Compound, Space group, System, Theory, Remark, Result, observed
rhombohedral GeSe, R3m, "sheet, 2 layers", LDA, doubtful, EA 4.82 eV, GeSe (Pnma): electron affinity = 4.27 eV (ionisation energy less the band gap)
YLuO3, C2/m, -, r2SCAN, -, hole effective mass (harmonic mean over directions) 0.987 m0; highest phonon frequency at q = 0 for the cell used in the calculation 614.6 cm⁻¹; ΔE_mix vs. P-3m1 Y2O3 and P-3m1 Lu2O3 2.437 meV/atom, -
Na3N, P6/mmm, "O substituting for N, 1 in 8", r2SCAN, -, density of states within about 0.4 eV of the Fermi energy 0.079 states/eV per atom, -
rhombohedral Al2GaInO6, R3, -, PBE, doubtful: it includes the strain energy of another functional's geometry, formation energy from the elements -2.26 eV atom⁻¹, -